DFT results

With PBEsol+D3(BJ), we obtain for LiGaC (space group P63/mmc) a harmonic mean of the directional hole effective masses of 0.332 m₀.
Calculations on TiSiO4 (space group C2) (+1% biaxial strain in the (001) plane) with GGA-PBE (remark: doubtful) yield a harmonic mean of the directional hole effective masses of 1.832 m₀.
With r²SCAN, we obtain for monoclinic AgAsHgS3 (space group Cc, No. 9) ((001) in-plane biaxial strain of -1.5%) a harmonic mean of the directional hole effective masses of 0.985 m₀, a total energy per atom referenced to zero strain of 2.355 meV atom⁻¹ and a mean in-plane stress (negative in compression) of -1.070 GPa.
With DFT-LDA, we obtain for orthorhombic Ge2O6Sn (space group C222, No. 21) (remark: doubtful) a harmonic mean of the directional hole effective masses of 3.387 m₀.
Calculations on orthorhombic strontium hafnate (space group Imma, No. 74) with WC (remark: doubtful) yield a harmonic mean of the directional hole effective masses of 2.232 m₀.
With GGA-PBE, we obtain for trigonal Mg3SSeTe (space group P3m1, No. 156) (under uniaxial strain of +1% in the [11-20] direction, other dimensions fixed) a harmonic mean of the directional hole effective masses of 0.482 m₀, a total energy per atom referenced to zero strain of 0.567 meV atom⁻¹ and a σ (uniaxial, tension positive) of 0.671 GPa.
Calculations on orthorhombic Ge3N8Si3 (space group Imm2, No. 44) (ε_[100] = +2.25%, uniaxial) with GGA-PBE (remark: doubtful) yield a harmonic mean of the directional hole effective masses of 0.763 m₀.
With r2SCAN+D3(BJ), we obtain for In2SeS (space group Pnma) a harmonic mean of the directional hole effective masses of 0.295 m₀ and an E − E(Pm ordering) of 0.552 meV atom⁻¹.
With GGA-PBEsol, we obtain for trigonal Cu2GaInO4 (space group P-3m1, No. 164) (ε_[1-100] = +2.4%, uniaxial) (remark: doubtful) a harmonic mean of the directional hole effective masses of 2.689 m₀.
With GGA-PBE, we obtain for rhombohedral InN2Sc (space group R-3m, No. 166) (ε_[0001] = -1.5%, uniaxial) (remark: doubtful) a harmonic mean of the directional hole effective masses of 0.631 m₀.
With DFT-LDA, we obtain for orthorhombic AlAuSe2 (space group Pmn21, No. 31) (ε_[100] = +1.2%, uniaxial) a harmonic mean of the directional hole effective masses of 0.228 m₀.
With GGA-PBE, we obtain for rhombohedral Fe2HfO6Zn (space group R3, No. 146) a harmonic mean of the directional hole effective masses of 2.054 m₀, a Hill-averaged shear modulus GH of 52.16 GPa, an isotropic Young's modulus in the Voigt–Reuss–Hill (VRH) scheme of 141.3 GPa, a C11 of 276.9 GPa and a C12 of 146.3 GPa.
Calculations on monoclinic BGa2N4Y (space group Pm, No. 6) with GGA-PBEsol (remark: doubtful) yield a harmonic mean of the directional hole effective masses of 3.056 m₀.
With r2SCAN+D3(BJ), we obtain for trigonal In2SSe2 (space group P-3m1, No. 164) (remark: doubtful) a harmonic mean of the directional hole effective masses of 0.376 m₀.
With DFT-LDA, we obtain for orthorhombic zirconium germanate (space group Pmmn, No. 59) a harmonic mean of the directional hole effective masses of 1.425 m₀.
With GLLB-SC, we obtain for trigonal S4SnZr (space group P3m1, No. 156) a harmonic mean of the directional hole effective masses of 1.009 m₀.
With GGA-PBEsol, we obtain for orthorhombic Cd3SeTe2 (space group Imm2, No. 44) (+2.25% biaxial strain in (001), no Poisson relaxation) a harmonic mean of the directional hole effective masses of 0.110 m₀ and a mean in-plane stress (negative in compression) of 1.938 GPa.
With DFT-LDA, we obtain for tetragonal Cl5Li2Lu (space group I4/m, No. 87) (ε_[110] = -0.75%, uniaxial) (remark: doubtful) a harmonic mean of the directional hole effective masses of 1.084 m₀.
With r²SCAN, we obtain for cubic CsGeBr3 (space group Pm-3m) a harmonic mean of the directional hole effective masses of 0.061 m₀.
Calculations on tetragonal Cs2NbO6Ta (space group P4/mmm, No. 123) with DFT-LDA (remark: doubtful) yield a harmonic mean of the directional hole effective masses of 0.586 m₀.
Calculations on trigonal bismuth(III) oxide (space group P-3m1, No. 164) with r²SCAN yield a harmonic mean of the directional hole effective masses of 1.021 m₀.
With DFT-LDA, we obtain for monoclinic GeMg2N4Si (space group Pc, No. 7) (applied [100]–[010] shear of +1.5%) a harmonic mean of the directional hole effective masses of 1.633 m₀, a total energy per atom referenced to zero strain of 0.595 meV atom⁻¹ and a τ of 1.146 GPa.
Calculations on trigonal Cu2GaO4Sc (space group P-3m1, No. 164) with mBJ (remark: doubtful) yield a harmonic mean of the directional hole effective masses of 1.665 m₀.
Calculations on monoclinic lithium metatitanate (space group C2/c, No. 15) with r²SCAN (remark: doubtful) yield a harmonic mean of the directional hole effective masses of 1.294 m₀.
With WC, we obtain for YAl3N4 (space group P-43m) a harmonic mean of the directional hole effective masses of 1.423 m₀.
Calculations on orthorhombic Mg2S3SeZn2 (space group Amm2, No. 38) ((100) in-plane biaxial strain of -1%) with optB88-vdW yield a harmonic mean of the directional hole effective masses of 0.476 m₀, a total energy per atom referenced to zero strain of 1.726 meV atom⁻¹ and a mean in-plane stress (negative in compression) of -1.058 GPa.
With DFT-LDA, we obtain for monoclinic Ga3InP4 (space group Cm, No. 8) ((100) in-plane biaxial strain of +1.2%) a harmonic mean of the directional hole effective masses of 0.180 m₀.
Calculations on rutile MgF2 (space group P42/mnm) (-0.8% uniaxial strain along [110]) with PBEsol+D3 yield a harmonic mean of the directional hole effective masses of 2.900 m₀, a total energy per atom referenced to zero strain of 0.575 meV atom⁻¹ and a σ (uniaxial, tension positive) of -1.631 GPa.
Calculations on tungstenite (tungsten disulfide) (space group P63/mmc, No. 194) ((0001) in-plane biaxial strain of +3%) with r2SCAN+rVV10 yield a harmonic mean of the directional hole effective masses of 0.568 m₀, a total energy per atom referenced to zero strain of 29.91 meV atom⁻¹ and a mean in-plane stress (negative in compression) of 8.417 GPa. Experiment gives WS2 (single layer, P63/mmc) a hole mass of 0.39 m_e (monolayer, film, 300 K, parabolic fit of ARPES bands).
With GLLB-SC, we obtain for trigonal Bi2GeSb2Te7 (space group P-3m1, No. 164) a harmonic mean of the directional hole effective masses of 0.077 m₀.
Calculations on monoclinic zinc pyroarsenate (space group C2/m, No. 12) (+2.4% biaxial strain in (010), no Poisson relaxation) with GGA-PBE yield a harmonic mean of the directional hole effective masses of 1.661 m₀, a total energy per atom referenced to zero strain of 9.489 meV atom⁻¹ and a mean in-plane stress (negative in compression) of 5.156 GPa.
With PW91+U, we obtain for cubic BTO (under uniaxial strain of +1% in the [110] direction, other dimensions fixed) a harmonic mean of the directional hole effective masses of 1.155 m₀, a total energy per atom referenced to zero strain of 0.997 meV atom⁻¹ and a σ (uniaxial, tension positive) of 3.004 GPa.